1. RuIrGeSi (No. 99), (110)-oriented surface, thickness t = 10.3 Å: AM05 work function φ 4.84 eV
2. TaSTe (R3m), sheet, 2 layers: PBE+D3(BJ) (remark: doubtful) work function φ 4.15 eV
3. Mo₂Re (No. 69), (100)-oriented surface, thickness t = 7.8 Å: vdW-DF-cx work function φ 3.71 eV
4. FeCl₃, Zr_Fe defect in a sheet, substitution level 1/8: LAK work function φ 6.34 eV
5. ZnO, (101̄0)-oriented film, thickness ~11 Å, Cu replacing the outermost Zn atoms: DFT (PBE) work function φ 5.96 eV
6. Ag₃Au, (111)-oriented film, thickness ~9 Å, Sb replacing the outermost Au atoms: DFT (PBEsol) work function φ 4.51 eV
7. Li₅Al₄ (No. 164), (101̄0)-oriented surface, thickness t = 15.4 Å: DFT (PBE) work function φ 3.09 eV
8. Fe₃Ni₂, (001)-oriented film, ~13 Å slab cut parallel to {100} of the tetragonal parent structure, with Pd occupying the outermost Ni sites: r2SCAN+rVV10 work function φ 4.54 eV
9. Sc3In2N5 (C2/m), (100) surface, 14.0 Å film: DFT (PBE) work function φ 5.04 eV
10. MgPb (R-3m), (11-20) surface, 8.9 Å film: r2SCAN meta-GGA work function φ 3.75 eV
11. trigonal Te (No. 154), (101̄1)-oriented surface, thickness t = 5.3 Å: DFT (PBE) work function φ 4.34 eV [experiment: Te (P3121): work function 4.98 eV]
12. 1T-TiTe₂ (No. 164), 2D sheet, 2-layer stack: DFT-LDA work function φ 5.04 eV [experiment: TiTe2 (1T-CdI2 type, P-3m1): work function 5.5 eV ((001) face, very-low-energy electron diffraction)]
13. CoNiSi₄ (No. 129), (100)-oriented surface, thickness t = 7.5 Å: DFT (PBEsol) work function φ 5.04 eV
14. HfMoN₂ (No. 187), (112̄0)-oriented surface, thickness t = 8.9 Å: DFT (PBEsol) work function φ 3.97 eV
15. MgGaN (No. 129), (100)-oriented surface, thickness t = 4.8 Å: DFT (PBEsol) (remark: doubtful) work function φ 4.17 eV
16. TiIrSi2 (P21/m), (010) surface, 4.0 Å film: r2SCAN meta-GGA work function φ 4.92 eV
17. MgAg2Cd (Fm-3m), (110) surface, 7.0 Å film: DFT (PBEsol) work function φ 4.31 eV
18. FeCoNi (No. 44), (010)-oriented surface, thickness t = 7.0 Å: DFT (PBEsol) work function φ 4.74 eV
19. hcp Y, (101̄1)-oriented surface, thickness t = 10.9 Å: r2SCAN meta-GGA work function φ 3.22 eV [experiment: Y (hcp, P63/mmc): work function 3.1 eV (polycrystal)]
20. Hf₄N₃ (No. 139), (100)-oriented surface, thickness t = 11.2 Å: DFT (PBEsol) work function φ 2.85 eV
21. CoAl, (110)-oriented film, thickness ~8 Å, Ti replacing the outermost Al atoms: RPBE work function φ 4.50 eV
22. Ti2AuCu (P4mm), (110) surface, 9.0 Å film: DFT (PBEsol) work function φ 4.50 eV
23. TaW (No. 67), (010)-oriented surface, thickness t = 9.2 Å: DFT (PBEsol) work function φ 4.92 eV
24. NbCo₂Al (No. 123), (110)-oriented surface, thickness t = 4.0 Å: DFT (PBEsol) work function φ 3.97 eV
25. Sn₃H, 2D sheet, F substitution at the outermost H sites: HSE06 hybrid DFT work function φ 7.39 eV
26. SrZrTe₆ (No. 38), 2D sheet, 2-layer stack: PBE+D3(BJ) (remark: doubtful) work function φ 4.27 eV
27. Hf₂ZrCN (No. 160), (112̄0)-oriented surface, thickness t = 6.5 Å: DFT (PBEsol) work function φ 3.38 eV
28. EuGe2-type CaSi2 (P-3m1), (11-20) surface, 7.8 Å film: DFT (PBE) work function φ 3.82 eV
29. SnWS₂Se₂, 2D sheet: optB86b-vdW work function φ 5.85 eV
30. Mo₂ReS₆ (No. 8), 2D sheet, 2-layer stack: PBE+D3(BJ) work function φ 4.22 eV
31. TiNi3Al2 (P-3m1), (11-20) surface, 6.1 Å film: DFT (PBE) work function φ 4.31 eV
32. Si₃CGe₂ (No. 156), (112̄0)-oriented surface, thickness t = 7.3 Å: DFT-LDA work function φ 4.87 eV